Calculated properties

In the lab, HfNi3 (P63/mmc) shows a formation enthalpy of -200 kJ/mol. r2SCAN-L predicts that HfNi$_{3}$ (Pmmn) has a formation energy of -0.46 eV per atom. DFT-PBEsol gives Cs3RbK2BiAs (#156) a formation energy of -0.34 eV per atom. DFT-r2SCAN predicts that Mn$_{2}$Au$_{4}$Pd$_{3}$ (C2/m) (at the lattice parameters of Mn$_{2}$Au$_{4}$Cu$_{3}$) has a net magnetic moment of 0.99 μB per atom. DFT-HSE06 gives Fr$_{3}$RbBrCl$_{3}$ (Amm2) (at the lattice parameters of Fr$_{3}$KBrCl$_{3}$) a calculated smallest direct gap of 5.369 eV and a median energy of the optical transitions of 11.69 eV. DFT-HSE06 gives an isolated sheet of TiSSe (ε$_{yy}$ = +4%, other strain components zero, y in-plane and ⊥ shortest lattice vector) a calculated smallest direct gap of 0.430 eV. DFT-r2SCAN gives Co$_{4}$Pd (R-3m) (spin-restricted) (remark: doubtful: it includes the strain energy of another functional's geometry) an energy relative to the ferromagnetic start of 585.3 meV per Co atom. r2SCAN+D3(BJ) predicts that SnZnO$_{2}$ (P2$_{1}$/m) has a formation energy of -1.38 eV per atom. DFT-HSE06 predicts that K$_{2}$SBr$_{3}$F$_{3}$ (Fmm2) has a calculated smallest direct gap of 2.718 eV and a median energy of the optical transitions of 7.311 eV. DFT-r2SCAN gives Cs$_{2}$SF$_{2}$Br$_{4}$ (I4/mmm) a calculated band gap of 1.66 eV. rev-vdW-DF2 gives Mo2SSe3 (Cm) an energy relative to the Pm order of 17.60 meV/atom. DFT-PBEsol predicts that Cd4Mg3ZnS2Te6 (Cm) (+3% shear strain between [010] and [100]) has a calculated band gap of 0.92 eV. PET-OMat-S (machine-learned potential) gives ordered TiRhAs$_{0.75}$P$_{0.25}$ (Pm) a bulk modulus of 180 GPa. DFT-r2SCAN gives TiRuPtZn (I-4m2) (at the lattice parameters of TiCoPtZn) a density of states within about 0.4 eV of the Fermi level of 0.160 states/eV per atom. DFT-r2SCAN gives BeMn$_{3}$Te$_{4}$ (P-4m2) ([110] axis strained uniaxially by +2.25%) a lattice constant a of 4.342 Å, a lattice constant c of 12.48 Å, a density of 4.831 g/cm³, a mean distance to the nearest neighbour of 2.649 Å, a shortest distance from Mn to its first shell of neighbours of 2.715 Å and a longest distance from Mn to its first shell of neighbours of 2.733 Å. DFT-HSE06 gives Cs$_{2}$SiF$_{6}$ (Fm-3m) a calculated band gap of 9.33 eV. DFT-PBEsol gives Nb3MoRu2 (P4/mmm) (+0.75% uniaxial strain along [001]) a calculated band gap of 0.00 eV.